DFT-r2SCAN predicts that the (11-20) surface of AlB2-type ZrB2 (space group P6/mmm) has a surface energy of 3.58 J/m2.
AMSET without the carriers' screening of phonons (r²SCAN's bands fitted to HSE06's, with spin-orbit coupling) predicts that BaSrAuSb (space group P4/nmm) (temperature: 300, bands: hse06, carriers: holes, doping: 19) has a mobility of holes at 300 K by AMSET of 111 cm²/(V s), a mobility of holes at 300 K by AMSET along the second-best axis of 126 cm²/(V s), a share of polar phonons in the pure crystal's scattering of holes at 300 K of 94 %, a rate at which polar phonons scatter holes in the pure crystal at 300 K of 42.7 per ps, a mobility with 10¹⁹ holes per cm³ at 300 K by AMSET of 93 cm²/(V s) and a conductivity with 10¹⁹ holes per cm³ at 300 K by AMSET of 150 S/cm.
DFT-r2SCAN gives Si2As2O7 (space group P3, No. 143) a formation energy of -2.16 eV/atom.
DFT-HSE06 predicts that CaMg2N2 (space group P-3m1) has a calculated band gap of 3.25 eV. Measurements on it find a band gap of 3.25 eV (powder, optical reflectance).
PBE0, of the electrons alone, at long wavelengths predicts that caesium perrhenate (CsReO4) (space group F-43m, No. 216) has a birefringence of 0.000 and a refractive index of 1.470.
TASK gives MgIn2SiP4 (space group I-42m, No. 121) a calculated excess of the least direct gap over the band gap in TASK of 0.09 eV.
DFT-r2SCAN predicts that AgScO2(1 0 0) (space group Pna21, No. 33) has a surface energy of 0.93 J/m2.
DFT-PBEsol gives ScMnCo4Sn2 (space group I41/amd, No. 141) a largest atomic moment of 3.04 μB, a magnetisation of 0.65 T, a size of the spin polarisation at Fermi level of 88 % and a lead of parallel spins over the best other order of 57 meV per magnetic atom.
DFT-r2SCAN gives Ti2NbB6 (space group P6/mmm) a density of 5.35 g/cm³, an energy above competing phases of 6 meV/atom and a states at Fermi level of 0.23 per eV per atom.
DFT-r2SCAN predicts that NbSi2N4 (space group P63/mmc, No. 194) has a net magnetic moment of 0.00 μB/atom.
DFT-r2SCAN gives Ti3TaFe2NiIrAs4 (space group Pmm2) a volume of 15.4 Å³/atom.
DFT-r2SCAN gives lithium metathiogermanate (Li2GeS3) (space group Cmc21, No. 36) a formation energy of -1.03 eV/atom.
DFT-r2SCAN gives K2SnNb3O9 (space group P3m1, No. 156) a shear modulus of 91 GPa and a Young's modulus of 231 GPa.
r²SCAN+U gives Ag3Ga3W2O12 (space group Ia-3d) a shear modulus of 46 GPa and a Young's modulus of 122 GPa.
r²SCAN+U predicts that Tm2CrSbO7 (space group Imma, No. 74) (temperature: 300) (remark: without scattering by spins) has a lattice thermal conductivity in its best direction at 300 K by the Boltzmann equation in r2SCAN+U of 2.71 W/(m K), a mean lattice thermal conductivity with one isotope of each element at 300 K by the Boltzmann equation in r2SCAN+U of 2.37 W/(m K), a lattice thermal conductivity along a at 300 K by the Boltzmann equation in r2SCAN+U of 2.71 W/(m K), a lattice thermal conductivity along b at 300 K by the Boltzmann equation in r2SCAN+U of 2.12 W/(m K) and a lattice thermal conductivity along c at 300 K by the Boltzmann equation in r2SCAN+U of 2.28 W/(m K).
DFT-r2SCAN gives CdSbP(1 0 3) (space group P41212, No. 92) (remark: perhaps lowered by a distortion) a surface energy of 0.41 J/m2.